Task: estimate the r²SCAN result for Ga(OH)F2 (space group Cc).
Answer: volume 9.2 Å³/atom

Task: estimate the r²SCAN result for Rb2MoF5 (space group P4/mmm).
Answer: volume 20.3 Å³/atom

Task: estimate the r²SCAN result for La2Ni3As4 (space group P-4m2).
Answer: volume 18.6 Å³/atom

Task: estimate the r²SCAN+U result for SrCr(BO3)2 (space group P-1).
Answer: volume 11.0 Å³/atom

Task: estimate the r²SCAN+rVV10 result for Li2CuTaTe4 (space group P222).
Answer: volume 28.9 Å³/atom

Task: estimate the HSEsol result for Mg3O(CO3)2 (space group P-62m).
Answer: volume 10.9 Å³/atom

Task: estimate the HSE result for Na3Mn2Cl8 (space group C2/c).
Answer: volume 24.6 Å³/atom

Task: estimate the r²SCAN result for LiMnO2 (space group P1).
Answer: volume 8.9 Å³/atom
Measurements on LiMnO2 (Pmmn) find a volume of 9.23 Å³/atom (diffraction).

Q: What does GGA-PBE give for MnVO3 (space group R3c)?
A: The volume is 10.0 Å³/atom.

Q: What does r²SCAN give for Lu2NSeF (space group P3m1)?
A: The volume is 17.0 Å³/atom.

Q: What does r²SCAN give for Gd3Pd7P4 (space group C2/m)?
A: The volume is 16.9 Å³/atom.
In the lab, Gd3Pd7P4 (C2/m) shows a volume of 16.67 Å³/atom (293 K, diffraction).

Q: What does r²SCAN+rVV10 give for Hf2SnSe5 (space group Pmmn)?
A: The volume is 29.9 Å³/atom.

Q: What does r²SCAN give for Sc2Pb (space group Pnma)?
A: The volume is 23.8 Å³/atom.

Q: What does r²SCAN give for LiGaSiTe4 (space group I-4)?
A: The volume is 31.0 Å³/atom.

Q: What does r²SCAN+D4 give for C5H2NBr3Cl2 (space group P1) (NM calculation)?
A: The volume is 19.4 Å³/atom.

Task: estimate the GGA-PBE result for Y2In (space group Pnma).
Answer: volume 28.8 Å³/atom
In the lab, Y2In (P63/mmc) shows a volume of 28.26 Å³/atom (diffraction).

Q: What does GGA-PBE give for CaZr(BO3)2 (space group R-3)?
A: The volume is 11.7 Å³/atom.

Task: estimate the r²SCAN result for Lu2Ni9AlH (space group Amm2).
Answer: volume 12.3 Å³/atom

Task: estimate the r²SCAN result for MgCd2In2 (space group I4/mmm).
Answer: volume 22.9 Å³/atom

Q: What does r²SCAN+U give for CaNiF6 (space group R-3)?
A: The volume is 12.8 Å³/atom.

Q: What does HSE06+D3 give for CdAu2HfO4 (space group P2/m)?
A: The volume is 14.7 Å³/atom.

Q: What does r²SCAN give for Li3Zn2B2O5(BO3) (space group Amm2)?
A: The volume is 9.4 Å³/atom.

Task: estimate the r²SCAN+U result for Cs2NiO3 (space group C2/c).
Answer: volume 19.1 Å³/atom

Q: What does r²SCAN+rVV10 give for Ta3S4 (space group P-3m1)?
A: The volume is 16.9 Å³/atom.